DFT results

Crystal; Space group; System; Theory; Remark; Result; measured
Mo3ZrTe8; Pm; P = 1 GPa; rVV10; -; "cell parameter a 6.621 Å; b 3.563 Å; unit cell dimension c 13.58 Å; ρ_calc 7.272 g/cm3; average nearest-neighbor distance 2.797 Å; minimum first-shell coordination distance d_min of Mo 2.736 Å"; -
NaLiSi2; C2/c; -; PET-OMat-S (machine-learned potential); without LO-TO splitting; highest phonon wavenumber at q = 0 (without LO–TO splitting) 547 cm-1; -
Ca2VN3; C2/c; at 4 GPa; B3LYP; -; calculated energy gap 3.22 eV; -
AlGaNSb; R3m; -; PBE; without LO-TO splitting; highest phonon wavenumber at q = 0 (without LO–TO splitting) 594 cm-1; -
Zr3HfO8; Pmm2; -; PBEsol; doubtful: it includes the strain energy of another functional's geometry; E_f -3.57 eV atom⁻¹; -
TaTiBa2O6; P4/mmm; -; MS2; -; D(E) averaged from about 0.2 eV below to about 0.2 eV above EF 0.233 states/eV per atom; -
NiCrAs; P-62m; shear strain of +6.75% between the [11-20] and [1-100] directions; revPBE; -; magnetization M 1.05 Bohr magnetons per atom; NiCrAs (P-62m): net moment 0.37 μB/atom (at 4.2 K, from magnetisation, by an Arrott plot, on a polycrystal)
FeNi3; Pmmn; -; PBE; -; magnetization M 1.16 Bohr magnetons per atom; Fe0.25Ni0.75 (Pm-3m): saturation moment per atom 1.22 μB (single crystal, 300 K, atomically ordered, volume magnetization)
NiPtSi2; Pmn21; under biaxial strain of +3% in the (010) plane; MACE-MPA-0 (machine-learned potential); -; "strain energy 15.92 meV/atom; average in-plane stress (tensile positive) 5.939 GPa"; -
Ni2IrFe; Pmm2; ε_[010] = +1.5%, uniaxial; PBE; -; magnetization M 1.05 Bohr magnetons per atom; -
In7Au4Sb; Amm2; P = 4 GPa; PBEsol; -; "distance from antimony to the furthest atom in its first coordination sphere 2.810 Å; relative volume variation -4.666 %"; -
ReMoTe4; P-6m2; -; vdW-DF-cx; -; average volume per atom 25.0 A^3/atom; -
Hf3Se2S4; P-1; -; r2SCAN+D3(BJ); -; calculated energy gap 1.15 eV; -
ReSb4; P-1; +1% biaxial strain in the (100) plane; PBEsol; -; "distance from rhenium to the furthest atom in its first coordination sphere 2.738 Å; lattice strain Δd/d0 of the (100) planes -0.609 %"; -
C15 V2Ta; Fd-3m; ε_[001] = +2%, uniaxial; MACE-MPA-0 (machine-learned potential); without LO-TO splitting; highest phonon wavenumber at q = 0 (without LO–TO splitting) 238 cm-1; -
VLiK2S4; Fddd; under biaxial strain of +1% in the (001) plane; PBEsol+U; -; CBM effective mass 1.81 m₀; -
Ni4Pd3; R-3m; nonmagnetic calculation; r2SCAN; doubtful; D(E) averaged from about 0.4 eV below to about 0.4 eV above EF 1.844 states/eV per atom; -
Mn3InAuO8; Cm; -; SevenNet-0 (machine-learned potential); -; minimum optical phonon frequency ω_min at the Γ point (imaginary modes negative) -44.09 cm-1; -
Sn4SiGe3; P3m1; shear strain of +1.2% between the [0001] and [11-20] directions; PBE; -; "average nearest-neighbor distance 2.615 Å; minimum first-shell coordination distance d_min of Sn 2.649 Å; distance from tin to the furthest atom in its first coordination sphere 2.862 Å"; -
Mo3TiSe8; P-6m2; -; r2SCAN+rVV10; -; average volume per atom 21.0 A^3/atom; -
Sn5CdS6; Pm; (010) in-plane biaxial strain of +1.5%, no out-of-plane cell relaxation; rVV10; -; CBM effective mass 0.31 m₀; -
CoTiSi; Pnma; -; PBEsol; -; average volume per atom 12.7 A^3/atom; -
Mg2PBr; P-6m2; -; MACE-MPA-0+D3(BJ) (machine-learned potential); -; average volume per atom 23.7 A^3/atom; -
B3N2Sb; C2/m; -; PBE+D2; -; D(E) averaged from about 0.4 eV below to about 0.4 eV above EF 0.099 states/eV per atom; -